DFT results

## BMg₃N₃ (space group P4/mmm), +1.6% biaxial strain in the (001) plane
DFT-r2SCAN results
volume: 10.9 Å³ per atom
experimental value: unstrained BMg3N3 (P63/mmc): volume = 12.46 Å³/atom (diffraction)

## intermetallic Mn₂Co₃Al (space group Cmmm), +2.25% biaxial strain in the (100) plane, other dimensions held
DFT-r2SCAN results
lowest optical phonon at the zone centre (negative if imaginary): 148.7 cm⁻¹

## Ba2Cd2O2SeTe (space group P3m1)
SevenNet-0 (machine-learned potential) results
formation energy: -1.63 eV per atom

## potassium tin hafnium selenide K₂SnHfSe₄ (space group P2/m), +3.38% shear strain between [100] and [010]
DFT (LDA) results
energy relative to the unstrained cell: 3.190 meV/atom
shear stress: 1.150 GPa

## Ti2In (space group Cmcm)
DFT-PBEsol results
volume: 17.9 Å³ per atom

## BaSr7Au4 (space group P3m1)
rVV10 results
density of states within about 0.4 eV of the Fermi level: 0.777 states/eV per atom

## ZnO (space group P3m1), -2.4% biaxial strain in the (0001) plane
DFT-PBEsol results
energy relative to the unstrained cell: 9.906 meV/atom
mean in-plane stress, positive in tension: -5.625 GPa

## HgS₂TeZn₂ (space group P3m1)
DFT (LDA) results
lowest optical phonon at the zone centre (negative if imaginary): 31.96 cm⁻¹

## Cl₃I₃InNa₃ (space group P1)
PET-OMAD-S (machine-learned potential) results
formation energy: -1.29 eV per atom

## Ga₄InP₄Sb (space group Cm)
DFT-r2SCAN results
volume: 22.8 Å³ per atom

## CuPt-type GaInP₂, +3% biaxial strain in the (10-10) plane
PET-OMat-S+D3(BJ) (machine-learned potential) results
volume: 23.8 Å³ per atom

## Br₂Cl₂HgNa₂ (space group C2)
DFT-r2SCAN results
remark: doubtful
hole mass (harmonic mean over directions): 1.097 m_e

## HfCu3Se4 (space group P-43m)
DFT-r2SCAN results
density: 6.166 g/cm³
mean distance to the nearest neighbour: 2.487 Å
lattice constant a: 5.693 Å
mean distance from Se to its 4 nearest neighbours: 2.491 Å

## calcium nickel ruthenium silicide CaNiRuSi₂ (space group I4̄m2)
MACE-MPA-0 (machine-learned potential) results
volume: 16.3 Å³ per atom

## Li₄S₃Te (space group P1)
r2SCAN+D3(BJ)-ATM results
mean electron effective mass: 0.39 electron masses

## intermetallic Au₂Cu₂InSn (space group I4mm)
MACE-MPA-0 (machine-learned potential) results
shear modulus (Hill average): 20.49 GPa
Young's modulus (Hill average): 56.66 GPa
elastic constant C11: 99.64 GPa
elastic constant C12: 62.09 GPa
elastic constant C13: 71.60 GPa
elastic constant C33: 121.9 GPa

## 1T-HfS2 (space group P-3m1), at 1.5 GPa
B3LYP results
calculated band gap: 2.20 eV
experimental value: HfS2 (P-3m1): band gap = 1.96 eV (n-type)

## Ti2Mo2Ru (space group I4/mmm)
SCAN results
density of states within about 0.2 eV of the Fermi level: 0.471 states/eV per atom

## BeSTe₂Zn₂ (space group Imm2)
vdW-DF3-opt1 results
calculated band gap: 1.18 eV

## AlPS4 (space group I-4), -1% biaxial strain in the (001) plane
PBEsol on HSE06 bands with spin–orbit coupling results
electron mobility at 300 K (mean over directions): 37.22 cm²/(V s)
electron mobility at 300 K (in the strained plane, on average): 29.56 cm²/(V s)
electron mobility at 300 K (normal to the strained plane): 52.53 cm²/(V s)
hole mobility at 300 K (mean over directions): 18.02 cm²/(V s)
hole mobility at 300 K (in the strained plane, on average): 16.90 cm²/(V s)
hole mobility at 300 K (normal to the strained plane): 20.27 cm²/(V s)

## cesium rubidium sodium phosphide CsRb₂Na₃P₂ (space group R3̄m), on the lattice of CsRb2Na3As2
vdW-DF3-opt2 results
calculated smallest direct gap: 0.299 eV

## Sc3CuO6 (space group P-1), +3% biaxial strain in the (010) plane
DFT-HSE06 results
calculated smallest direct gap: 2.333 eV

## intermetallic NaAu (space group Cmcm)
vdW-DF-cx results
volume: 20.5 Å³ per atom

## gallium telluride Ga₂Te₅ (space group I4/m), -1.2% uniaxial strain along [001]
DFT-PBEsol results
remark: without LO-TO splitting
highest zone-center phonon frequency: 229 cm⁻¹